Calculated properties

According to GGA-PBEsol, a (100) slab of Fe2Co2Ni (I4mm, #107) (3.7 Å thick film) has a total magnetic moment per atom of 1.95 Bohr magnetons per atom. According to HISS, a neutral vacant Te site in CuGa2Te4 (P-42m, #111) (28-atom simulation cell) has a mean density of states in a window of roughly ±0.4 eV centred on EF of 0.314 states/eV per atom. According to GGA-PBEsol, the (11-20) surface of K4ZnSb2 (R-3m) (8.9 Å film) has a specific surface energy of 0.28 J m⁻². According to r²SCAN, a neutral Ni interstitial in NaNiO6I (P312) (27-atom cell) has a total magnetic moment per cell of 4 μ_B and a max. atomic spin moment ms of 0.918 μ_B. At the HSE level, indium monosulfide (Pnnm, #58) shows a calculated width of the largest electronic gap close to EF of 2.215 eV and a calculated gap between the highest occupied and lowest unoccupied levels of 2.215 eV. Measurements on it find a band gap of 2.07 eV (orthorhombic, 4.2 K). According to DD-r2SCANH, a neutral H interstitial in Tl2InBiBr6 (R3) (30-atom cell) has a calculated gap between the highest occupied and lowest unoccupied levels of 1.551 eV, a total magnetic moment per cell of 1 μ_B and a max. atomic spin moment ms of 0.324 μ_B. At the HSE level, a (11-20) slab of Hg4ZnSe2Te3 (R3m, #160) (4.4 Å thick film) (remark: doubtful: it includes the strain energy of another functional's geometry) shows a specific surface energy of 0.07 J m⁻². According to r²SCAN, a neutral Cu interstitial in CaScCuS2Te (Cmcm) (36-atom cell, from the pure elements) has an energy of formation of 1.31 eV. At the SOGGA level, a (010) slab of HfTaNiSi2 (C2/m, #12) (5.7 Å thick film) (remark: doubtful: it includes the strain energy of another functional's geometry) shows a specific surface energy of 2.83 J m⁻². At the rVV10 level, a two-dimensional structure of Hf2S3Te (Pm, #6) (2-layer-thick film) shows a cleavage energy of 0.36 J m⁻². According to DFT-LDA, a neutral vacant Ge site (site 7 of 8) in Ge8SiC (Imm2, #44) (50-atom simulation cell, with respect to the elemental phases) (remark: doubtful: it includes the strain energy of another functional's geometry) has an energy of formation of 2.06 eV. At the GGA-PBEsol level, a (100) slab of SrMgAg (P4/nmm, #129) (11.3 Å thick film) shows a specific surface energy of 0.68 J m⁻². According to r²SCAN, SrCaRhGa (R3m) has an a-axis length of 4.255 angstrom, a c-axis length of 23.53 angstrom, a calculated density of 4.056 g/cm3, an average nearest-neighbor distance ⟨dNN⟩ of 2.819 angstrom and a minimum distance between any two atoms of 2.457 angstrom. At the r²SCAN level, a neutral vacant Cu site (site 3 of 3) in AgCu7 (Cmmm, #65) (32-atom simulation cell) shows a mean density of states in a window of roughly ±0.4 eV centred on EF of 0.287 states/eV per atom. According to HSE, a neutral vacant P site in InGa3PAs3 (Pmm2, #25) (32-atom simulation cell) has a calculated width of the largest electronic gap close to EF of 0.682 eV, a calculated gap between the highest occupied and lowest unoccupied levels of 0.000 eV, a total magnetic moment per cell of 1 μ_B and a max. atomic spin moment ms of 0.112 μ_B. According to PET-OMAD-S (machine-learned potential), Pb4SnSe2Te3 (Cm, #8) has a Hill shear modulus of 23.20 GPa, an E_Hill of 58.99 GPa, a Poisson's ratio (Hill) of 0.271, a longitudinal sound velocity vl (polycrystalline) of 3.041 km s⁻¹, an aggregate shear-wave velocity VS of 1.704 km s⁻¹ and a Debye temperature ΘD from the average sound velocity of 179.9 K. At the r2SCAN+SOC level, Sc2PtPd (P4/mmm, #123) shows a mean density of states in a window of roughly ±0.4 eV centred on EF of 0.592 states/eV per atom. According to HSE, Co2PtNi3Al6 (P2/m, #10) has a calculated VBM–CBM gap of 0.00 eV. According to HSE, the (110) surface of HgSnBi2 (Fm-3m) (10.8 Å film) (remark: doubtful) has a mean density of states in a window of roughly ±0.2 eV centred on EF of 0.462 states/eV per atom. At the HSE level, a film, in (100) orientation, of SrTiN2 (thickness ≈ 10 Å, Ge substituted for the outermost Ti) shows an E_vac − E_VBM of 4.40 eV. At the TM level, In4Al4PNAs6 (I-42m) shows a mh* (harmonic average over directions) of 0.159 mₑ. At the GGA-PBEsol level, ScNi5Al4 (P4/mmm, #123) shows a lowest zone-center optical phonon frequency (negative if imaginary) of 84.96 cm⁻¹. At the r²SCAN level, a neutral vacant Ga site (site 3 of 3) in InGa3P3As (Pm, #6) (32-atom simulation cell) shows a calculated width of the largest electronic gap close to EF of 1.283 eV and a calculated gap between the highest occupied and lowest unoccupied levels of 0.000 eV. At the revTPSS level, a two-dimensional structure of CoI3 (C2/m, #12) (3-layer-thick film) shows an E_vac − E_VBM of 5.49 eV. At the r²SCAN level, a Bi substitutional on Te (site 1 of 3) in Sr6SeTe5 (C2/m, #12) (site fraction 1/15) shows a calculated width of the largest electronic gap close to EF of 1.144 eV and a calculated gap between the highest occupied and lowest unoccupied levels of 0.299 eV. According to SevenNet-0 (machine-learned potential), KNaLi2Ti2Cr2Se8 (C2/m) has a bulk modulus K of 46 GPa. At the HSEsol level, Rb4IBr3F4 (Amm2, #38) shows a calculated VBM–CBM gap of 3.20 eV. According to r²SCAN, a neutral vacant Ti site (site 5 of 5) in Ti5NbC2N4 (P3m1, #156) (48-atom simulation cell) has a mean density of states in a window of roughly ±0.4 eV centred on EF of 0.303 states/eV per atom. According to BEEF-vdW, substitutional Hf (site 1 of 2) in 4H-elemental silver (P63/mmc, #194) (site fraction 1/36) has a mean density of states in a window of roughly ±0.4 eV centred on EF of 0.316 states/eV per atom. According to PBE0@PBE, a sheet of 2H-CdI2 (P-3m1) (1 layer) has a calculated direct gap Eg,dir of 4.343 eV. Experimentally, CdI2 (P63mc) has a smallest direct gap of 3.8 eV (at an unstated temperature, by optical reflectivity, on a single crystal). According to GGA-PBEsol, a Ni substitutional on Ir (site 5 of 5) in Ir5Co9 (P3m1, #156) (6.67% Ni-doped) has an a-axis length of 2.602 angstrom, a c-axis length of 28.41 angstrom, a doped-site bond distance d_avg, averaged over the 12 nearest neighbours of 2.567 angstrom and a relative change in volume per atom of -0.843 %. At the MS-B86bl level, a (101) slab of LaRhSb2 (P4/nmm, #129) (12.0 Å thick film) shows a mean density of states in a window of roughly ±0.2 eV centred on EF of 0.564 states/eV per atom.